TaCrC<sub>2</sub> in R-3m, no. 166
functional: DFT-PBE
DOS(E<sub>F</sub>): 0.441 states/eV per atom
Fermi velocity averaged over the Fermi surface: 4.506 10⁵ m/s
spin polarisation of the electronic states near the Fermi level: 22.33 %
largest single-site spin moment (m<sub>max</sub>): 1.837 μB

LiFeC2O6 in R32, -1.5% uniaxial strain along [0001]
functional: PBE+U
magnetic moment per atom: 0.50 μB per atom

rocksalt NbC
functional: DFT (LDA)
DOS within ~0.2 eV of E<sub>F</sub>: 0.362 states/eV per atom
Fermi velocity averaged over the Fermi surface: 8.135 10⁵ m/s

RuFeTe2Se2 in P2/m
functional: PET-OMat-S (machine-learned potential)
remark: without LO-TO splitting
highest phonon wavenumber at q = 0 (without LO–TO splitting): 279 cm-1

CeLaSb<sub>2</sub>Te<sub>2</sub> in P4mm, no. 99, [100] axis strained uniaxially by -1%
functional: PET-OMat-S (machine-learned potential)
strain energy: 0.636 meV/atom
uniaxial stress σ (positive in tension): -0.688 GPa

In<sub>3</sub>BN<sub>4</sub> in P3m1, no. 156
functional: DFT-PBEsol
cell volume per atom: 13.1 Å^3/atom

In<sub>2</sub>GaAlO<sub>6</sub> in P-6m2, no. 187, [11-20] axis strained uniaxially by -3%
functional: r2SCAN+rVV10
calculated band-gap energy: 2.72 eV

B-type Sc2O3 in C2/m, +1.5% uniaxial strain along [001]
functional: rigid-ion Morse (force field)
cell volume per atom: 11.6 Å^3/atom
measured: unstrained Sc2O3 (Ia-3): volume 11.92 Å³/atom (diffraction)

CdPbS<sub>2</sub> in P-4m2, no. 115
functional: DFT-PBE
cell volume per atom: 31.0 Å^3/atom

InGaAl2O6 in Cm, +3% biaxial strain in the (010) plane, other dimensions held
functional: HSE06@PBE
calculated band-gap energy: 4.01 eV

In<sub>3</sub>AlP<sub>4</sub> in Amm2, no. 38
functional: DFT-PBE
lattice parameter a: 4.129 angstrom
cell parameter along the b axis: 8.261 angstrom
c-axis lattice parameter: 11.69 angstrom
density: 4.127 g/cc
avg. NN distance r<sub>NN</sub>: 2.480 angstrom
shortest Al nearest-neighbour distance: 2.412 angstrom

Ga<sub>2</sub>AlAs<sub>3</sub> in I-4m2, no. 119
functional: TPSS
cell volume per atom: 23.3 Å^3/atom